rhombohedral Al4C3 (No. 166), under biaxial strain of -0.5% in the (0001) plane | PBEsol | bulk modulus K 171 GPa [measured: unstrained Al4C3 (R-3m): bulk modulus = 233 GPa]
Zr2HfN3 (No. 164) | PBEsol | softest optical mode frequency at q = 0 (negative if unstable) 124.4 cm⁻¹ | phonon contribution to the basal-plane electrical resistivity at 300 K 12.11 micro-ohm cm | 300 K lattice-scattering resistivity along c 12.78 micro-ohm cm | electron-phonon coupling constant λ 0.679 | mean free path le of conduction electrons at 300 K 6.067 nm
BeZnS2 (R3m) | PET-OMAD-S (machine-learned potential) | arithmetic mean of the Voigt and Reuss shear moduli 44.05 GPa | Hill-averaged Young's modulus 112.4 GPa | C11 145.6 GPa | C12 53.19 GPa | C13 45.20 GPa | C33 174.4 GPa
VW3N4 (No. 187) | r2SCAN (remark: without LO-TO splitting) | ω_max(Γ) 587 cm⁻¹
Ag3Rh (No. 221) | LDA | density of states within about 0.4 eV of the Fermi energy 0.712 states/eV per atom | mixing enthalpy (reference states: Rh and Ag, both in space group Fm-3m) 233.2 meV per atom
rocksalt KF | PBEsol | cell volume per atom 18.7 Å³/atom [measured: volume = 19.11 Å³/atom (diffraction)]
ordered Sr0.25Ca0.75S (No. 221) | PET-MAD-S 1.6 (machine-learned potential) | cell volume per atom 24.4 Å³/atom
Mg3Sb2 (No. 164) | PBEsol | cell volume per atom 25.8 Å³/atom [measured: volume = 26.18 Å³/atom (diffraction)]
MgPb2S2Se (No. 139) | PBE | reciprocal of the direction-averaged inverse hole effective mass 0.417 m₀
Na2PbO2 (I4/mmm) | TPSS | density of states within about 0.2 eV of the Fermi energy 0.325 states/eV per atom
2H-AlN, under biaxial strain of +4.5% in the (0001) plane | PBE | reciprocal of the direction-averaged inverse hole effective mass 0.612 m₀ | energy difference ΔE with respect to the unstrained lattice 53.34 meV per atom | mean in-plane stress σ∥ (positive = tensile) 16.57 GPa
AlCu (No. 194) | EAM (force field) (remark: doubtful: it relaxed to a cell whose proportions differ from the given one's by over 8%) | arithmetic mean of the Voigt and Reuss shear moduli 31.48 GPa | Hill-averaged Young's modulus 85.31 GPa | C11 135.6 GPa | C12 82.84 GPa | C13 68.23 GPa | C33 175.6 GPa [measured: AlCu (body-centred orthorhombic): Young's modulus = 138 GPa]